Q: What does PBE give for La replacing Ta in orthorhombic TaIrO4 (space group Pmn21, orthorhombic) (site fraction 1/4) (remark: doubtful: it includes the strain energy of another functional's geometry)?
A: The substitution energy is -2.03 eV.

Task: estimate the r2SCAN+D4 result for a 2D sheet of monoclinic Sb4SSe2Te3 (space group Cm, monoclinic) (thickness of 3 layers) (remark: doubtful).
Answer: electron affinity 4.84 eV

Task: estimate the PBE+D3(BJ) result for a neutral missing S atom in zincblende cadmium monosulfide (space group F-43m, cubic) (S-rich limit, 32-atom supercell) (remark: doubtful: it includes the strain energy of another functional's geometry).
Answer: formation energy 2.60 eV

Q: What does vdW-DF-cx give for the (001) surface plane of tetragonal zirconium orthogermanate (space group I41/a, tetragonal) (film 5.3 angstroms in thickness) (remark: doubtful: it includes the strain energy of another functional's geometry)?
A: The surface energy is 1.34 J/m2.

Task: estimate the PW91 result for tetragonal TiRuNiGa (space group P4mm, tetragonal) (remark: doubtful).
Answer: mean Fermi velocity 3.597 10⁵ m/s

Q: What does RPBE give for P substituting for C in Si2CGe (space group P3m1) (1 in 9) (remark: doubtful: it includes the strain energy of another functional's geometry)?
A: The substitution energy is -0.96 eV.

Task: estimate the PBEsol result for a neutral missing Cd atom in rhombohedral AuCd (space group R-3m, rhombohedral) (32 atoms per supercell).
Answer: density of states within about 0.4 eV of the Fermi level 0.295 states/eV per atom

Task: estimate the PBE result for monoclinic HfNbMo2Co4Si4 (space group Pm, monoclinic) (remark: doubtful: the average over energy may be far from the value at the Fermi level itself, and can even change the other way).
Answer: density of states within about 0.4 eV of the Fermi level 0.641 states/eV per atom

Task: estimate the PBEsol result for the (001) surface plane of orthorhombic MoCo2B4 (space group Immm, orthorhombic) (film 18.5 angstroms in thickness).
Answer: surface energy 2.65 J/m2

Task: estimate the PBEsol result for the (100) surface plane of orthorhombic ZrPtSi2 (space group Pmn21, orthorhombic) (film 6.1 angstroms in thickness).
Answer: mean distance to the nearest neighbour 2.533 Å, distance between the film's outermost nuclei 4.316 Å and shortest distance between two atoms 2.438 Å

Task: estimate the PET-OMat-S (machine-learned potential) result for monoclinic Ti3Cr2N5 (space group C2/m, monoclinic).
Answer: bulk modulus 227 GPa

Task: estimate the PBE+D3(BJ) result for trigonal GaAlTe2 (space group P3m1, trigonal).
Answer: formation energy -0.30 eV/atom

Task: estimate the PBEsol result for the (001) surface plane of tetragonal diiron arsenide (space group P4/nmm, tetragonal) (film 5.8 angstroms in thickness).
Answer: surface energy 1.01 J/m2

Q: What does LDA give for the (010) surface plane of monoclinic Ga3Al2As2Sb3 (space group Cm, monoclinic) (film 8.4 angstroms in thickness) (remark: doubtful: it includes the strain energy of another functional's geometry)?
A: The surface energy is 0.71 J/m2.

In the lab, bulk PtAl (cubic chiral B20 (FeSi type), P213) shows a band gap of 0 eV (metallic, no gap).
Q: What does PBEsol give for the (001) surface plane of B20 PtAl (space group P213, cubic) (film 9.8 angstroms in thickness)?
A: The calculated band gap is 0.00 eV.

Task: estimate the PBEsol result for the (100) surface plane of monoclinic TiTaGe2Si2 (space group C2, monoclinic) (film 4.3 angstroms in thickness).
Answer: mean distance to the nearest neighbour 2.546 Å, distance between the film's outermost nuclei 2.566 Å and shortest distance between two atoms 2.464 Å

Q: What does HSE06 give for the (11-20) surface of O3-NaCoO2 (space group R-3m) (5.8 Å film)?
A: The calculated smallest direct gap is 2.675 eV.

Q: What does PBEsol give for neutral interstitial N in body-centered cubic columbium (32-atom supercell, elemental reference states) (remark: doubtful: it includes the strain energy of another functional's geometry)?
A: The formation energy is -2.99 eV.

Q: What does PET-MAD-S 1.6 (machine-learned potential) give for trigonal MgZn2Te3 (space group P3m1, trigonal)?
A: The volume is 30.1 Å³/atom.

Task: estimate the PBEsol result for monoclinic SnSi3GeC3 (space group Cm, monoclinic).
Answer: density of states within about 0.4 eV of the Fermi level 0.069 states/eV per atom

Task: estimate the SevenNet-l3i5 (machine-learned potential) result for trigonal In2CO (space group P3m1, trigonal).
Answer: formation energy -0.19 eV/atom

Q: What does HSE06 give for the (100) surface plane of monoclinic aluminum orthoniobate (space group P21, monoclinic) (film 9.7 angstroms in thickness)?
A: The electron affinity is 4.61 eV.

Task: estimate the PBEsol result for Sn replacing Sb in a sheet of BiSbTe3 (site fraction 1/4) (remark: doubtful: the moment doesn't fit the electron count, so bands are partly filled on this k-mesh).
Answer: net spin moment of the cell 0.584 μB and largest spin moment on one atom 0.062 μB

Task: estimate the PBEsol result for rhombohedral LaY2H6F3 (space group R-3m, rhombohedral) (remark: doubtful).
Answer: electron effective mass 0.33 m_e

Task: estimate the MACE-MPA-0+D3(BJ) (machine-learned potential) result for rhombohedral CdInAlO4 (space group R3m, rhombohedral) (remark: without LO-TO splitting).
Answer: highest zone-center phonon 653 cm-1

When ScNiSb (F-43m) is measured, a = 6.07 Å (X-ray diffraction).
Task: estimate the PBE result for half-Heusler ScNiSb (space group F-43m, cubic).
Answer: lattice constant a 6.116 Å

Q: What does LAK give for the (110) surface of MgHfN2 (space group I-42d) (8.6 Å film)?
A: The calculated band gap is 1.43 eV.

Task: estimate the PET-OMat-S (machine-learned potential) result for a neutral W-on-Se antisite (site 1 of 3) in NbWSe3Te (space group P3m1) (24-atom cell, from the pure elements) (remark: doubtful: it includes the strain energy of another functional's geometry).
Answer: formation energy 4.87 eV

Q: What does PBEsol+D3 give for the (11-20) surface plane of trigonal InGaAlAs3 (space group P3m1, trigonal) (film 4.2 angstroms in thickness)?
A: The calculated smallest direct gap is 1.718 eV.

Task: estimate the PBE result for the (100) surface plane of tetragonal SrCaTi2O6 (space group I-42m, tetragonal) (film 8.1 angstroms in thickness).
Answer: ionization potential 5.97 eV

Q: What does PBEsol give for a (110) film of Cs2WCl6 (about 7 Å thick)?
A: The density of states within about 0.2 eV of the Fermi level is 1.485 states/eV per atom.

Task: estimate the LDA result for N replacing O (next to 3 Mg and 3 Zn) in rhombohedral MgZnO2 (space group R-3m, rhombohedral) (site fraction 1/16) (remark: doubtful: it includes the strain energy of another functional's geometry).
Answer: substitution energy 4.84 eV